Calculated properties

crystal	symmetry	case	theory	result	observed
monoclinic Cu₆Sn₅	-	+2% biaxial strain in (001), no Poisson relaxation	LDA	DOS within ~0.4 eV of EF 0.346 states/eV per atom	-
tetragonal ordered Mg₀.₂Zn₀.₈O	#119	(100) in-plane biaxial strain of -3%	PBE	calculated energy gap 1.02 eV	Mg0.2Zn0.8O (wurtzite, P63mc): band gap 3.58 eV (film, 300 K, UV-Vis transmittance and reflectance)